DFT results

Q: What does HSE06 give for a neutral F vacancy in CaCrF6 in R-3, #148 (cell size N_atoms = 32) (remark: doubtful)?
A: The calculated widest gap near the Fermi level is 1.837 eV.

Task: estimate the DSH result for MgZn2O3 in Amm2, #38.
Answer: calculated widest gap near the Fermi level 4.404 eV and calculated gap between filled and empty levels 4.404 eV
When MgZn2O3 (alloy, P63mc) is measured, the band gap is 3.99 eV (film, optical transmission).

Q: What does PBE0-1/3 give for La3CuSiS7 in P63, #173?
A: The calculated widest gap near the Fermi level is 3.940 eV and the calculated gap between filled and empty levels is 3.940 eV.

Q: What does HLE16 give for a substitutional Sb impurity at the Pb site (next to 6 Se) in MgPb5S2Se4 in P-1, #2 (sublattice concentration 1/20)?
A: The calculated widest gap near the Fermi level is 1.557 eV and the calculated gap between filled and empty levels is 0.000 eV.

Task: estimate the HSE06 result for Mg2Cu4Si2S2SbTe5 in P1, #1 (short dopant–dopant distance).
Answer: calculated widest gap near the Fermi level 1.001 eV and calculated gap between filled and empty levels 0.157 eV

Task: estimate the r²SCAN+SOC result for the neutral Cu interstitial in ordered In0.75Ga0.25P in I-42m, #121 (cell size N_atoms = 32).
Answer: calculated widest gap near the Fermi level 1.069 eV and calculated gap between filled and empty levels 0.000 eV
Experiment gives In0.75Ga0.25P (P63mc) a band gap of 1.6 eV (nanostructure, 10 K, photoluminescence assigned to band-to-band emission).

Q: What does HLE17 give for a substitutional Zr impurity at the Nb site in RbNbAsO5Cl in P4/nmm, #129 (sublattice concentration 1/4)?
A: The calculated widest gap near the Fermi level is 1.941 eV and the calculated gap between filled and empty levels is 1.941 eV.

Q: What does HSE12 give for the neutral Xe interstitial in LiCa2NSe in P4/mmm, #123 (cell size N_atoms = 40)?
A: The calculated widest gap near the Fermi level is 1.986 eV and the calculated gap between filled and empty levels is 1.986 eV.

Task: estimate the HSE06 result for a substitutional Sb impurity at the Cu site in chalcopyrite CuInTe2 (sublattice concentration 1/8).
Answer: calculated widest gap near the Fermi level 0.736 eV and largest spin moment on one atom 0.000 μB
In experiments on undoped CuInTe2 (chalcopyrite, I-42d), the band gap is 0.95 eV (298 K).

Task: estimate the HSE06 result for Al4CN2O in I-42m, #121.
Answer: calculated widest gap near the Fermi level 3.009 eV and calculated gap between filled and empty levels 3.009 eV

Q: What does LDA give for Al substituting for Zn in CdHgZn2Te4 in Pmm2 (1 in 8)?
A: The calculated widest gap near the Fermi level is 0.313 eV and the calculated gap between filled and empty levels is 0.000 eV.

Q: What does r²SCAN give for a neutral Ba-on-Sr antisite in BaSrBiAt in R3m (28-atom cell)?
A: The calculated widest gap near the Fermi level is 1.338 eV and the calculated gap between filled and empty levels is 1.338 eV.

Task: estimate the DD-r²SCANH result for Bi substituting for Te in MgCd3Se2Te2 in Cmm2 (1 in 8) (remark: doubtful).
Answer: calculated widest gap near the Fermi level 1.034 eV

Q: What does HSE06 give for a neutral Ge antisite on the As site (next to 3 Ge) in Na2BeGeAs2 in P3m1, #156 (cell size N_atoms = 54)?
A: The calculated widest gap near the Fermi level is 1.116 eV and the calculated gap between filled and empty levels is 0.000 eV.

Q: What does HSE06 give for a neutral Sb vacancy (site 1 of 5) in Ga2Al4AsSb5 in C2, #5 (cell size N_atoms = 36) (remark: doubtful: a hybrid seldom loses a moment, so this one has probably kept a false state from its start)?
A: The calculated widest gap near the Fermi level is 0.526 eV, the calculated gap between filled and empty levels is 0.000 eV, the net spin moment of the cell is 0.000 μB and the largest spin moment on one atom is 0.000 μB.

Task: estimate the r²SCAN result for Cd4Zn4Se7Te in P3m1.
Answer: calculated widest gap near the Fermi level 0.286 eV and calculated gap between filled and empty levels 0.286 eV

Q: What does HSE06 give for A-type Y2O3 in P-3m1, #164?
A: The calculated widest gap near the Fermi level is 5.751 eV and the calculated gap between filled and empty levels is 5.751 eV.
Experiment gives Y2O3 (Ia-3) a band gap of 5.7 eV.

Task: estimate the LDA result for a neutral Sc vacancy (site 4 of 4) in ordered Sc0.625In0.375N in Fmm2, #42 (cell size N_atoms = 32).
Answer: calculated widest gap near the Fermi level 1.562 eV and calculated gap between filled and empty levels 0.000 eV

Q: What does B1WC give for Be2ZnTe3 in Cc, #9?
A: The calculated widest gap near the Fermi level is 2.746 eV and the calculated gap between filled and empty levels is 2.746 eV.

Q: What does HSE06 give for a substitutional Pb impurity at the Bi site in LaBi2O4I in P4/mmm, #123 (sublattice concentration 1/8) (remark: doubtful: the moment doesn't fit the electron count, so bands are partly filled on this k-mesh)?
A: The calculated widest gap near the Fermi level is 2.077 eV, the calculated gap between filled and empty levels is 0.000 eV, the net spin moment of the cell is 0.750 μB and the largest spin moment on one atom is 0.124 μB.

Q: What does HSE06+D3(BJ) give for a substitutional Te impurity at the S site (next to 3 Ga) in ordered Ga0.875Al0.125Se0.75S0.25 in P3m1, #156 (sublattice concentration 1/6)?
A: The calculated widest gap near the Fermi level is 1.596 eV and the calculated gap between filled and empty levels is 1.596 eV.

Q: What does mBEEF give for zincblende MgTe?
A: The calculated widest gap near the Fermi level is 3.406 eV and the calculated gap between filled and empty levels is 3.406 eV.
Measurements on MgTe (F-43m) find a band gap of 3.4 eV (zincblende, direct, low temperature).

Task: estimate the PBEsol+U result for HfTi2GeO8 in Pm, #6.
Answer: calculated widest gap near the Fermi level 3.259 eV and calculated gap between filled and empty levels 3.259 eV

Task: estimate the HSE06 result for a substitutional Cl impurity at the Br site (site 2 of 6) in RbAg3Br6 in P1, #1 (5.56% Cl-doped).
Answer: calculated widest gap near the Fermi level 2.520 eV and calculated gap between filled and empty levels 0.166 eV

Q: What does BEEF-vdW give for YCuW2O8 in P2/c, #13?
A: The calculated widest gap near the Fermi level is 1.094 eV and the calculated gap between filled and empty levels is 1.094 eV.

Task: estimate the r²SCAN+rVV10 result for a neutral Nb antisite on the Ta site in ordered KTa0.75Nb0.25O3 in Im-3m, #229 (cell size N_atoms = 40).
Answer: calculated widest gap near the Fermi level 2.287 eV and calculated gap between filled and empty levels 2.287 eV

Task: estimate the LDA result for Cd3ZnSe2Te2 in Pmm2.
Answer: calculated widest gap near the Fermi level 0.262 eV and calculated gap between filled and empty levels 0.262 eV

Task: estimate the HSE06 result for a neutral La vacancy (next to 1 At and 8 Cl) in La2Cl5At in Pm, #6 (cell size N_atoms = 32).
Answer: calculated widest gap near the Fermi level 2.853 eV, calculated gap between filled and empty levels 0.000 eV and largest spin moment on one atom 0.903 μB

Q: What does optB88-vdW give for a neutral Mn-on-Sr antisite in SrCaMnO4 in I4mm (28-atom cell)?
A: The calculated widest gap near the Fermi level is 0.246 eV and the calculated gap between filled and empty levels is 0.246 eV.

Task: estimate the LDA result for a substitutional Ge impurity at the As site (next to 3 Al and 1 Ga) in ordered Ga0.2Al0.8P0.2As0.8 in Cm, #8 (sublattice concentration 1/20).
Answer: calculated widest gap near the Fermi level 1.276 eV and calculated gap between filled and empty levels 0.000 eV

Q: What does PBEsol give for a substitutional Se impurity at the S site (3-fold site) in ordered Sn0.2Ge0.8S0.4Te0.6 in Cm, #8 (sublattice concentration 1/6)?
A: The calculated widest gap near the Fermi level is 0.316 eV and the calculated gap between filled and empty levels is 0.316 eV.

Task: estimate the PBE0 result for a substitutional S impurity at the Te site in HgGa2Se2Te2 in C2, #5 (sublattice concentration 1/10).
Answer: calculated widest gap near the Fermi level 2.098 eV and calculated gap between filled and empty levels 2.098 eV